DFT results

r²SCAN gives Ni16Ag3Sn3As7 (R3m) a V/N of 13.4 Å^3/atom.

r²SCAN predicts that Sc2PbC (P6_3/mmc, no. 194) has a V/N of 18.8 Å^3/atom.

r2SCAN+rVV10 predicts that RhIn2Sn (P42/mnm) has a V/N of 22.2 Å^3/atom.

r2SCAN+rVV10 gives HgAl2S4 (Pc) a V/N of 22.3 Å^3/atom. When HgAl2S4 (I-4) is measured, the volume is 22.07 Å³/atom (diffraction).

r²SCAN predicts that BaIrF6 (R-3, no. 148) has a V/N of 14.3 Å^3/atom. When it is measured, the volume is 14.38 Å³/atom (293 K, diffraction).

HSE06 predicts that ordered BeTe0.25S0.75 (Pmn2_1, no. 31) has a V/N of 16.1 Å^3/atom.

r²SCAN gives Ti7Al13 (P4/mmm, no. 123) a V/N of 15.8 Å^3/atom.

r²SCAN gives BiRu2O6 (P-31m, no. 162) a V/N of 12.8 Å^3/atom.

r2SCAN+U+rVV10 gives Mn3AlI7 (R-3) a V/N of 37.3 Å^3/atom.

PBEsol gives RbTi5O4Te2 (P4/mmm, no. 123) a V/N of 17.1 Å^3/atom.

r²SCAN predicts that CaZr35 (P-6m2) has a V/N of 23.7 Å^3/atom.

HSE06 gives Hf2Al4C5 (R-3m, no. 166) a V/N of 11.8 Å^3/atom.

r2SCAN+rVV10 predicts that ZnSeCl (P-1, no. 2) has a V/N of 23.8 Å^3/atom.

PBEsol predicts that Ni11CuSn2Te4 (P4mm, no. 99) has a V/N of 15.0 Å^3/atom.

r²SCAN predicts that BaW24Al6B24 (P-42m) has a V/N of 11.7 Å^3/atom.

PBEsol predicts that RuRh2 (P-3m1, no. 164) has a V/N of 13.5 Å^3/atom.

r2SCAN+U predicts that SrCa2N2 (Ibca, no. 73) has a V/N of 19.9 Å^3/atom.

r2SCAN+D4 predicts that V2WO8 (P-3m1, no. 164) has a V/N of 13.8 Å^3/atom.

r²SCAN gives Sr3Bi2O6 (R-3, no. 148) a V/N of 18.3 Å^3/atom.

HSE06 gives PdP2 (C2/c) a V/N of 16.7 Å^3/atom.

r2SCAN+rVV10 gives Cs4Ta2S11 (Pca21) a V/N of 29.7 Å^3/atom.

r²SCAN predicts that K16O7(O2) (I4/mmm, no. 139) has a V/N of 21.5 Å^3/atom.

r²SCAN predicts that Ra4CuAsS3 (P4/nmm, no. 129) has a V/N of 33.3 Å^3/atom.

r²SCAN gives Ca6SiO8 (Fm-3m) a V/N of 13.5 Å^3/atom.

r2SCAN+rVV10 predicts that AuInO2 (R-3m, no. 166) has a V/N of 14.6 Å^3/atom.

r²SCAN gives MgPdUO6 (P312) a V/N of 12.1 Å^3/atom.

r²SCAN gives ordered ScSe0.8S0.2 (I4/m, no. 87) a V/N of 19.9 Å^3/atom.

HSE06 predicts that PbMg4Zn14Sn3Te2O32 (C2, no. 5) has a V/N of 11.4 Å^3/atom.

r²SCAN gives Ta2Ge2C (P6_3/mmc, no. 194) a V/N of 15.4 Å^3/atom.

r²SCAN gives Sc2Zr6N7 (Fm-3m, no. 225) a V/N of 12.7 Å^3/atom.

r²SCAN gives Zr3Ga (Pmma) a V/N of 20.6 Å^3/atom.

r2SCAN+rVV10 predicts that Li19Ga8C48 (P-3m1) has a V/N of 10.0 Å^3/atom.